Computed values

With DFT (PBEsol), we obtain for orthorhombic TiCo2NiSi2 in Pmn21, no. 31 a volume of 12 Å³ per atom.
With MACE-MPA-0 (machine-learned potential), we obtain for orthorhombic YSc3InN5 in Imm2, no. 44 a volume of 12 Å³ per atom.
Calculations on monoclinic NbFe2As12 in C2/c, no. 15 with DFT (PBE) yield a volume of 19 Å³ per atom.
With DFT (PBE), we obtain for Sr2MgReO6 in Fm-3m (at 20 GPa) a volume of 11 Å³ per atom. Measurements on Sr2MgReO6 (I4/mmm) at ambient pressure find a volume of 12.30 Å³/atom (diffraction).
Calculations on Ni2GeSi in Pmn21 (-2% biaxial strain in the (010) plane) with DFT (PBEsol) yield a volume of 12 Å³ per atom.
With DFT (PBE), we obtain for Pd3Ge in Pm-3m a volume of 15 Å³ per atom.
Calculations on cubic Sr2TiSnO6 in Fm-3m, no. 225 (+3% uniaxial strain along [110]) with PET-OMat-S (machine-learned potential) yield a volume of 13 Å³ per atom.
Calculations on trigonal Hf3TiAl2C2 in P-3m1, no. 164 (P-3m1 order with 0% unlike pairs) with r2SCAN meta-GGA yield a volume of 16 Å³ per atom.
Calculations on cubic sodium thioarsenate (Na3AsS4) in P-43m, no. 215 with r2SCAN meta-GGA yield a volume of 40 Å³ per atom.
With DFT (PBE), we obtain for InTe in Fm-3m (at 1 GPa) a volume of 30 Å³ per atom. Measurements on InTe (Fm-3m) at ambient pressure find a volume of 29.22 Å³/atom (diffraction).
With DFT (PBEsol), we obtain for orthorhombic W5Mo2 in Fmmm, no. 69 a volume of 16 Å³ per atom.
With WC, we obtain for trigonal ordered Si0.5Ge0.5 in P3m1, no. 156 a volume of 21 Å³ per atom.
With DFT (PBEsol), we obtain for BaSrHfTiO6 in Pmmm a volume of 13 Å³ per atom.
Calculations on cubic PtNiSi in F-43m, no. 216 (at 10 GPa) with AM05 yield a volume of 14 Å³ per atom.
With rigid-ion Morse (force field), we obtain for orthorhombic Ba2SrTi3O9 in Cmmm, no. 65 (-3% biaxial strain in the (001) plane) a volume of 12 Å³ per atom.
With r2SCAN meta-GGA, we obtain for hexagonal BaTiTe3 in P63/mmc, no. 194 (-1% biaxial strain in the (0001) plane) a volume of 32 Å³ per atom.
With rigid-ion Morse (force field), we obtain for orthorhombic Ba2ZrTiO6 in Amm2, no. 38 (+1% uniaxial strain along [100]) (remark: doubtful) a volume of 14 Å³ per atom.
With DFT (PBE), we obtain for tetragonal Ti2TaAlRu4 in P4/mmm, no. 123 a volume of 15 Å³ per atom.
With DFT-LDA, we obtain for trigonal CuZnO2 in P3m1, no. 156 a volume of 11 Å³ per atom.
Calculations on LuTlTe2 in I4/mcm with DFT (PBEsol) yield a volume of 32 Å³ per atom.
With PET-OMat-S (machine-learned potential), we obtain for SnSi2 in P3m1 a volume of 25 Å³ per atom.
With DFT (PBE), we obtain for rock-salt strontium selenide a volume of 31 Å³ per atom. Measurements on it find a volume of 30.23 Å³/atom (diffraction).
With MACE-MPA-0 (machine-learned potential), we obtain for wurtzite indium antimonide (+0.5% biaxial strain in the (11-20) plane) a volume of 36 Å³ per atom. Measurements on unstrained InSb (F-43m) find a volume of 33.98 Å³/atom (diffraction).
With PET-MAD-S 1.6 (machine-learned potential), we obtain for gamma-dicalcium silicate in Pnma, no. 62 a volume of 14 Å³ per atom. Experiment gives it a volume of 13.72 Å³/atom (diffraction).
Calculations on monoclinic Zn6GaAl3O12 in Cm, no. 8 (+2% biaxial strain in the (001) plane) with SevenNet-l3i5 (machine-learned potential) yield a volume of 11 Å³ per atom.
With DFT (PBEsol), we obtain for hexagonal Ba2Ag2CTe in P-6m2, no. 187 a volume of 26 Å³ per atom.
With LAK, we obtain for rhombohedral CsBe2BO3F2 in R32, no. 155 (at 5 GPa) a volume of 12 Å³ per atom. Experiment gives CsBe2BO3F2 (R32) at ambient pressure a volume of 13.58 Å³/atom (293 K, diffraction).
Calculations on rutile tin dioxide (at 6 GPa) with SevenNet-0 (machine-learned potential) yield a volume of 12 Å³ per atom. Experiment gives SnO2 (P42/mnm) at ambient pressure a volume of 11.92 Å³/atom (diffraction).
With SevenNet-l3i5+D3(BJ) (machine-learned potential), we obtain for trigonal Al4TeSeS2 in P3m1, no. 156 (+1% biaxial strain in the (0001) plane) a volume of 25 Å³ per atom.
With rev-vdW-DF2, we obtain for monoclinic W2Mo2Se3Te5 in Pm, no. 6 (+0.5% uniaxial strain along [010]) a volume of 25 Å³ per atom.
Calculations on Pb4SnSeTe4 in Imm2 (+2.4% uniaxial strain along [001]) with GFN1-xTB (tight binding) yield a volume of 28 Å³ per atom.
With LAK, we obtain for rock-salt europium monoxide (-1% uniaxial strain along [111]) a volume of 17 Å³ per atom. Measurements on unstrained EuO (Fm-3m) find a volume of 17.01 Å³/atom (diffraction).